DFT results

Compound, Symmetry, System, Theory, Remark, Result, experiment
wurtzite AlSb, -, -, HSE06@PBE, -, calculated VBM–CBM gap 1.64 eV, "AlSb (zincblende, F-43m): band gap = 1.6 eV (0 K)"
ZnMnSeS, "P3m1, trigonal", "biaxial ε∥ = +1.6%, (0001) plane", DFT-PBE, -, atomic volume 23.4 Å3/atom, -
GaAl2InO6, Cm, -, GW (G₀W₀@PBEsol), -, calculated minimum direct energy gap 4.049 eV, -
Ti₂SiGeO₈, "Imm2, orthorhombic", "biaxial ε∥ = -1%, (001) plane", DFT (r2SCAN), -, strain energy 2.723 meV/atom; half-trace of the in-plane stress tensor (compression negative) -4.236 GPa, -
InSc₂AlN₄, "P-4m2, tetragonal", -, DFT (LDA), -, atomic volume 13.2 Å3/atom, -
Pb₆Zn₂S₃Se₅, "Pm, monoclinic", at the lattice parameters of Pb₆Cd₂S₃Se₅, DFT-PBEsol, -, calculated minimum direct energy gap 0.472 eV, -
Zn2HgS2Te, P3m1, -, PET-OMAD-S (machine-learned potential), -, minimum optical phonon frequency ω_min at the Γ point (imaginary modes negative) 21.58 cm^-1, -
BiInTa₂Se₈, "P2, monoclinic", at a pressure of 1 GPa, PBE+D3(BJ), -, unit-cell parameter a 5.765 angstrom; unit-cell edge length b 7.818 angstrom; lattice constant c 6.418 angstrom; D_calc 7.564 g/cm3; mean NN distance 2.614 angstrom; d_min(Bi–first shell) 2.831 angstrom, -
AlB₂P₂As, "Imm2, orthorhombic", -, DFT-PBEsol, -, atomic volume 14.9 Å3/atom, -
α-PbO2-type GeO₂, -, -, GW (G₀W₀@PBE), -, calculated minimum direct energy gap 3.196 eV, "GeO2 (rutile, P42/mnm): band gap = 4.68 eV (10 K, optical absorption)"
NbCoCu, "Imma, orthorhombic", "uniaxially strained by +2.4% along [001], zero transverse strain", DFT-PBEsol, -, mean NN distance 2.507 angstrom; d_min(Cu–first shell) 2.337 angstrom; d_max from Cu to its first coordination shell 2.413 angstrom, -
Ti2ZrCN2, I4/mmm, -1.5% biaxial strain in the (110) plane, DFT (r2SCAN), -, DOS near EF (about ±0.2 eV) 0.365 states/eV per atom; strain energy 10.11 meV/atom; half-trace of the in-plane stress tensor (compression negative) -10.17 GPa, -
MoReS₄, -, 2D slab, DFT (r2SCAN), -, DOS near EF (about ±0.2 eV) 0.528 states/eV per atom, -
ScAlO3, C2/m, -1.5% biaxial strain in the (001) plane, DFT-PBE, doubtful, effective mass of electrons 1.39 m₀, -
W2Mo2GeSi7, Pm, -, DFT (r2SCAN), -, DOS near EF (about ±0.4 eV) 0.100 states/eV per atom, -
hexagonal WO₃, "P6/mmm, hexagonal", -, DFT-PBEsol, -, atomic volume 14.8 Å3/atom, volume = 14.99 Å³/atom (diffraction)
Na₂NiO₂, "P-3m1, trigonal", -, vdW-DF-cx, -, formation energy -1.00 eV atom⁻¹, -
HfTi₂ZrO₈, "Pmm2, orthorhombic", -, DFT-PBEsol, -, d_max from Hf to its first coordination shell 2.141 angstrom, -
ZrTiSn₂S₈, "C2/m, monoclinic", -, HSE03, -, calculated VBM–CBM gap 0.81 eV, -
Ta₃Nb₄N₇, "I4/mmm, tetragonal", "ordered, space group I4/mmm, 38% unlike pairs", PET-OMat-S (machine-learned potential), -, formation energy -0.98 eV atom⁻¹, -
In2AlAs2Sb, Imm2, -, DFT (LDA), -, atomic volume 27.7 Å3/atom, -
InGa₃Al₂P₆, "P3m1, trigonal", -, DFT-PBE, -, direction-averaged hole mass mh (harmonic mean) 0.322 m₀; Hill shear modulus 45.12 GPa; Young's modulus (Voigt–Reuss–Hill average) 112.7 GPa; C11 142.2 GPa; C12 44.07 GPa, -
W₂Mo₂SSe₇, "P3m1, trigonal", -, r2SCAN+rVV10, -, calculated VBM–CBM gap 0.70 eV, -
WC, "P6₃mc, hexagonal", -, DFT (LDA), -, DOS near EF (about ±0.2 eV) 0.243 states/eV per atom; average Fermi velocity 3.473 10⁵ m/s, -